First-principles data

crystal & space group & method & volume [Å³ per atom] & lab value \\
\hline
Sn$_{4}$As$_{3}$ & R$\bar{3}$m & MACE-MPA-0 (machine-learned potential) & 26 & volume 24.76 Å³/atom (diffraction) \\
TaTiSi$_{4}$ & Amm2 & PET-OMat-S (machine-learned potential) & 15 & - \\
LiPd$_{3}$ & Pm$\bar{3}$m & GGA-PBE & 15 & - \\
GaInO$_{3}$ & R$\bar{3}$ & MACE-MPA-0+D3(BJ) (machine-learned potential) & 11 & GaInO3 (P63/mmc): volume 11.42 Å³/atom (diffraction) \\
tetragonal WSi$_{2}$ & - & PET-OMAD-S (machine-learned potential) & 13 & volume 13.48 Å³/atom (diffraction) \\
SnCs$_{2}$Br$_{5}$Cl & I4mm & DFT-LDA & 32 & - \\
Sr6CaLa7 & Pm & GGA-PBEsol & 41 & - \\
Sb4SnGe7 & P2 & PET-OMAD-S (machine-learned potential) & 22 & - \\